Computed values

Compound  Space group  System  expt.  Functional  Result
Ba2ZrS4  I4/mmm  -  -  r2SCANh  computed band-gap energy 1.4 eV
ScIrIn  Pnma  no spin  -  r²SCAN  shear modulus G 21 GPa; Young modulus 59 GPa
PbSiF6  F-43m  -  -  GGA-PBE  mean atomic volume 15 Å³/atom
LiMnO2  Pnma  -  LiMnO2 (Pmmn): formation enthalpy -839.4 kJ/mol, or -2.175 eV/atom (powder, 300 K)  r2SCAN+U+rVV10  formation energy from the elements -2.2 eV per atom
Rb3KNa2P2  P-3m1  -  -  DD-RSH-CAM with spin-orbit coupling  computed band-gap energy 1.3 eV
Cs2Mg(TeO3)2  C2  -  -  r2SCAN+rVV10  net magnetization 0.0 μB/atom
MnFeCl4  P2_12_12  -  -  r²SCAN  formation energy from the elements -1.3 eV per atom
MnS2  R-3m  -  MnS2 (Pa-3): band gap 2.0 eV (approximate value quoted from Zhou et al.)  HSE  computed band-gap energy 0.5 eV
NaMnFeO4  Pc  transition: Curie  -  r2SCAN+U fit to orders  mean-field estimate of the Curie point from Jij fitted to spin-configuration energies 141 K; Weiss temperature θ from a fit to spin-configuration energies -91 K; magnon bandwidth from energy mapping 35 meV
ZnMnSe2  R3m  -  -  r²SCAN  maximum atomic magnetic moment μ_max 4.23 μB; μ0M 0.00 T; energetic preference for ferromagnetism over the lowest-lying alternative ordering -93 meV per magnetic atom
Mn2CrCl6  C2/m  -  -  r2SCAN+U  mean atomic volume 24 Å³/atom
CuI  Pm  -  CuI (γ, zincblende, F-43m): band gap 3.12 eV (direct)  HSE  computed band-gap energy 1.9 eV
NaLu2TaO6  P2_1  -  -  r2SCAN+rVV10  formation energy from the elements -3.4 eV per atom
LiTl9Mn3F24  P4/mmm  -  -  r2SCAN+U  formation energy from the elements -2.3 eV per atom
SrCrO2  Amm2  -  -  r2SCAN+U  formation energy from the elements -2.5 eV per atom
NaInS2  R-3m  -  -  r2SCAN+rVV10  net magnetization 0.0 μB/atom
KAu2  Fd-3m  -  -  GGA-PBE  formation energy from the elements -0.3 eV per atom
MnPd2F6  P42/mnm  -  -  r2SCAN+U  energetic preference for ferromagnetism over the lowest-lying alternative ordering -93 meV per magnetic atom
LuNpN2  P4/nmm  -  -  r²SCAN  shear modulus G 105 GPa; Young modulus 263 GPa
TaON  P2_1/m  compare: structure  TaON (P21/c): volume 10.66 Å³/atom (diffraction)  GGA-PBE  equilibrium volume V0 (GGA-PBE) 11.00 Å³/atom; PBE formation energy -1.839 eV per atom
Zr2IBr3  P3m1  -  -  HSE  computed band-gap energy 0.6 eV
MnTe  P-3m1  -  MnTe (NiAs type, P63/mmc): ordered moment 5 μB (for Mn)  r²SCAN  maximum atomic magnetic moment μ_max 4.29 μB; μ0M 0.00 T; energetic preference for ferromagnetism over the lowest-lying alternative ordering -228 meV per magnetic atom
KCr3S5  P21/m  -  -  GGA-PBE  maximum atomic magnetic moment μ_max 2.55 μB; μ0M 0.00 T; energetic preference for ferromagnetism over the lowest-lying alternative ordering -46 meV per magnetic atom
LiTaOsAl  F-43m  -  -  GGA-PBE  net magnetization 0.0 μB/atom